First-principles data

Task: estimate the MACE-MPA-0 (machine-learned potential) result for LuYO3 in P3m1.
Answer: bulk modulus 155 GPa

Task: estimate the PBE result for fcc Cu.
Answer: mean atomic volume 12.0 Å³ per atom
As measured, it has a volume of 11.79 Å³/atom (293 K, diffraction).

Task: estimate the PET-OMat-S+D3(BJ) (machine-learned potential) result for LiAgGa2S4 in I-42m.
Answer: Voigt–Reuss–Hill shear modulus 22.55 GPa, E_Hill 60.11 GPa, C11 77.71 GPa, C12 57.30 GPa, C13 46.06 GPa and C33 85.20 GPa

Q: What does PBEsol give for Ba4HfO6 in R-3c (+1.5% uniaxial strain along [0001])?
A: The average transverse strain is -0.370 %.

Q: What does HSE06@PBE give for GeSi2N4 in P21/m (-0.5% [001] uniaxial strain)?
A: The theoretical energy gap is 5.03 eV.

Task: estimate the PET-MAD-S 1.6 (machine-learned potential) result for rock salt SrO (at 8 GPa).
Answer: mean atomic volume 15.9 Å³ per atom
When SrO (Fm-3m) at ambient pressure is measured, the volume is 17.19 Å³/atom (298 K, diffraction).

Task: estimate the PBEsol result for Cs2AgInCl6 double perovskite in Fm-3m (-1% uniaxial strain along [111]).
Answer: mean atomic volume 27.9 Å³ per atom
Experiment gives unstrained Cs2AgInCl6 (Fm-3m) a volume of 28.68 Å³/atom (213 K, diffraction).

Task: estimate the PET-OMat-S+D3(BJ) (machine-learned potential) result for Al3InP4 in Amm2.
Answer: mean atomic volume 21.5 Å³ per atom

Q: What does vdW-DF-C09 give for SnGaSr in P63/mmc?
A: The lowest zone-center optical phonon frequency (negative if imaginary) is 41.32 cm-1.

Q: What does MACE-MPA-0 (machine-learned potential) give for SnNi2Ag in Pmm2?
A: The mean atomic volume is 15.0 Å³ per atom.

Q: What does r2SCAN give for a sheet of VHf3Se8 (remark: doubtful)?
A: The DOS within ~0.2 eV of EF is 0.519 states/eV per atom.

Task: estimate the MACE-MPA-0 (machine-learned potential) result for InCu2LaBa2O7 in Pmm2.
Answer: bulk modulus 89 GPa

Task: estimate the HSE06@PBE result for Sn2CaBaO6 in P4/mmm.
Answer: theoretical energy gap 2.56 eV

Task: estimate the PBEsol result for MoWO6 in P4cc (+1% biaxial strain in (001), no Poisson relaxation) (remark: doubtful).
Answer: harmonic average of the effective mass of holes over crystal directions 4.757 mₑ

Task: estimate the PBEsol result for Ca2Bi2O5 in P21/c.
Answer: heat of formation -2.03 eV per atom

Task: estimate the MACE-MPA-0 (machine-learned potential) result for Al5P3As2 in R3m (-1% [0001] uniaxial strain).
Answer: lowest zone-center optical phonon frequency (negative if imaginary) 62.79 cm-1

Q: What does PBE give for WZrO2 in P-6?
A: The DOS within ~0.4 eV of EF is 0.580 states/eV per atom.

Q: What does Stillinger-Weber (force field) give for Hg2Cd4SeTe5 in P3m1 ((0001) plane strained biaxially by +1.2%)?
A: The mean atomic volume is 33.3 Å³ per atom.

Task: estimate the PBEsol result for a sheet of SnZrPtSe6.
Answer: mean nearest-neighbour distance 2.560 Å, z_max − z_min of the atomic positions 3.076 Å, unit cell dimension a 6.428 Å and average Pt-site bond length (6 nearest neighbors) 2.520 Å

Q: What does PET-OMat-S (machine-learned potential) give for PtNi4Zn5 in C2/m (+3% uniaxial strain along [100])?
A: The strain energy is 3.720 meV/atom and the uniaxial stress σ (positive in tension) is 3.127 GPa.

Task: estimate the PBE result for SnGeSi2P4 in I-4.
Answer: mean atomic volume 21.5 Å³ per atom

Task: estimate the SCAN result for delta′-NbN in P63/mmc.
Answer: theoretical energy gap 0.00 eV
In experiments on NbN (Fm-3m), the band gap is 0 eV (a metal, no gap).

Task: estimate the PET-OMat-S (machine-learned potential) result for Ru2Cu5Al5 in R3 (-2% biaxial strain in the (0001) plane).
Answer: strain energy 8.648 meV/atom and mean in-plane stress (negative in compression) -5.435 GPa

Task: estimate the MACE-MPA-0 (machine-learned potential) result for In4PAs3 in R3m.
Answer: heat of formation -0.24 eV per atom